Calculated properties

strontium zinc oxide (space group Pnma), under 12 GPa by HSE → lattice parameter along the a axis 5.575 Å, cell parameter along the b axis 3.279 Å, unit-cell edge length c 10.70 Å, D_calc 6.284 g cm⁻³, avg. NN distance rNN 2.079 Å, shortest Zn–X distance (X in the first shell) 1.945 Å; vs lab value: SrZnO2 (Pnma): a = 5.84, b = 3.35, c = 11.37 Å (diffraction, on the paper's own axes)